Calculated properties

tungstenite (tungsten(IV) sulfide) (P63/mmc) by r2SCAN+rVV10 => cell volume per atom 18.1 Å^3/atom [experiment: volume 17.68 Å³/atom (diffraction)]
zinc-blende carborundum by DFT (LDA) => cell volume per atom 10.1 Å^3/atom [experiment: volume 10.35 Å³/atom (diffraction)]
TiSiC2 (P63mc) by DFT-PBE => cell volume per atom 11.8 Å^3/atom
Nb4ZnAg2Al6Si3 (Pmm2) by PET-OMat-S (machine-learned potential) => cell volume per atom 16.0 Å^3/atom